| Crystal | Space group | Case | observed | Functional | Remark | Calculated band gap [eV] |
|---|---|---|---|---|---|---|
| Ca3Tl3SeS2Cl3 | Cm, No. 8 | +2% axial strain along [100] at fixed cross-section | - | DFT (LDA) | - | 2.39 |
| CsH2As | Amm2 | - | - | hybrid DFT (HSE06) | - | 2.28 |
| CaHfSb | P4/nmm | - | - | r2SCAN+SOC | - | 0.00 |
| tetragonal WO3 | P4/ncc, No. 130 | (001)-plane biaxial strain: +1% | unstrained WO3 (P21/c): band gap = 2.7 eV | hybrid DFT (HSE06) | doubtful | 1.74 |
| W3Si4 | I4/mmm, No. 139 | +2.25% [110]/[001] shear strain | - | DFT-PBEsol | - | 0.00 |
| ordered MgSiP0.5Sb0.5As | C2, No. 5 | - | - | DD-RSH-CAM | - | 1.61 |
| CsScSe2 | R-3m | - | - | r2SCAN-L | - | 1.55 |
| TaCo2In | Fm-3m, No. 225 | - | - | HSE12s | - | 0.00 |
| ordered CdS0.2Se0.2Te0.6 | R3m, No. 160 | uniaxially strained by +0.8% along [0001] | - | DD-r2SCANH | - | 1.26 |
| Cu4SnSiS6 | Cm | -3.6% biaxial strain in the (001) plane, other dimensions held | unstrained Cu2Sn0.5Si0.5S3 (alloy, Cc): band gap = 1.4 eV | hybrid DFT (HSE06) | - | 1.60 |
| Be2Zn3Se4Te | R3m, No. 160 | - | - | hybrid DFT (HSE06) | - | 2.54 |
| 2H-MoTe2 | P63/mmc | +2% uniaxial strain along [11-20], other dimensions held | MoTe2 (P63/mmc): band gap = 0.85 eV (ionic gate spectroscopy) | hybrid DFT (HSE06) | - | 1.18 |
| InGaF6 | R-3 | - | - | HSE06@PBE | - | 6.83 |
| WAlO4 | Cmmm, No. 65 | (010)-plane biaxial strain: +3.6% | - | hybrid DFT (HSE06) | - | 0.00 |
| Au2CuPd2Sn | R3m, No. 160 | - | - | hybrid DFT (HSE06) | - | 0.00 |
| InGa3P3Sb | P3m1 | -1.6% biaxial strain in the (11-20) plane | - | DFT-PBEsol | - | 0.00 |
| ringwoodite (Mg2SiO4) | - | uniaxially strained by +1.5% along [111] | unstrained Mg2SiO4 (forsterite, Pnma): optical gap = 7.5 eV (single crystal, onset of absorption, possibly excitonic, band gap may be higher, optical transmission) | hybrid DFT (HSE06) | - | 6.86 |
| ordered HgGeSb1.5As0.5 | C2, No. 5 | - | - | DFT (LDA) | - | 0.00 |
| KLaZr2O6 | Imm2, No. 44 | - | - | GW (G0W0 from PBEsol) | - | 5.41 |
| Rb3Br2Cl | Cmcm | on the lattice of Cs3Br2Cl | - | r2SCAN+D3(BJ) | - | 4.59 |
| ordered HgSe0.25Te0.75 | Amm2, No. 38 | same cell size and shape as Cd4SeTe3 | - | TASK | - | 0.00 |
| SiN | Pnnm, No. 58 | - | - | DFT (r2SCAN) | - | 2.05 |
| InGaSTe | P-3m1 | -0.5% biaxial strain in the (0001) plane | - | HSE06+D3(BJ) | - | 0.46 |
| ordered Ba0.25Sr0.75Al2 | P3m1, No. 156 | same cell size and shape as BaCa3Al8 | - | OFR2 | - | 0.00 |
| Ag2SiSe3 | Cmc21 | - | - | hybrid DFT (HSE06) | - | 1.57 |
| BeZn3Te4 | I-42m | +1% biaxial strain in the (001) plane | - | DSH | - | 3.01 |
| Mg2Al2S3Te2 | P-3m1, No. 164 | - | - | HSE06+D3 | - | 3.04 |
| ordered Hg0.25Mg0.75Se0.75Te0.25 | P3m1, No. 156 | (11-20)-plane biaxial strain: -1.2% | - | DFT (r2SCAN) | - | 0.99 |
| MgLu2HfO6 | R-3, No. 148 | - | - | hybrid DFT (HSE06) | - | 6.02 |
| CsBiN | C2/m | +2% biaxial strain in the (010) plane, other dimensions held | - | DFT-PBEsol | - | 0.00 |
| B5P2AsBi2 | C2, No. 5 | pressurized to 5 GPa | - | hybrid DFT (HSE06) | - | 1.48 |
| RuZn3 | Pmmm, No. 47 | - | - | TM | doubtful: the cell isn't fully relaxed | 0.00 |